Calculated properties

Cu1 Ni1 (001) surface (space group I4₁/amd, tetragonal), 8.7 Å thick layer | DFT (PBEsol) | net spin moment: 0.18 μ_B/atom
Ag2Cr2TiSe6 (space group P-31m), (10-10) surface, 10.8 Å film | r2SCAN meta-GGA | net spin moment: 0.55 μ_B/atom
Ag1 Fe2 Pd6 (space group C2/m, monoclinic) | HSE12s | net spin moment: 0.89 μ_B/atom
Ca1 O4 Pu1 (112̄0) surface (space group R3̄m, rhombohedral), 7.7 Å thick layer | HSE06 hybrid DFT | net spin moment: 0.33 μ_B/atom
Mn1 Ni3 (0001) surface (space group P6₃/mmc, hexagonal), 4.0 Å thick layer | DFT (PBEsol) | net spin moment: 1.38 μ_B/atom
Fe1 Ta1 (110) surface (space group Pm3̄m, cubic), 8.6 Å thick layer | r2SCAN meta-GGA | net spin moment: 0.36 μ_B/atom
Ni1 Pt3 (112̄0) surface (space group R3̄m, rhombohedral), 5.4 Å thick layer | HSE06 hybrid DFT | net spin moment: 0.67 μ_B/atom
As1 Cr1 Te1 (001) surface (space group P2₁3, cubic), 9.4 Å thick layer | HSE06 hybrid DFT | net spin moment: 1.00 μ_B/atom
Y3MnAl3Ge2 (space group P-62m), (10-10) surface, 17.9 Å film | optB88-vdW (remark: not the ground state) | net spin moment: 0.23 μ_B/atom
copper(II) tantalate (space group P1̄, triclinic) | rMS-RPBEl (remark: not the ground state) | net spin moment: 0.11 μ_B/atom
Rb2NiBi2 (space group Cmcm) | DFT-LDA | net spin moment: 0.01 μ_B/atom
L10 NiFe (space group P4/mmm) | optB86b-vdW | net spin moment: 1.57 μ_B/atom; vs measured: Fe0.5Ni0.5 (alloy, Fm-3m): saturation moment per atom = 1.69 μB (experimental value quoted from Swartzendruber et al.)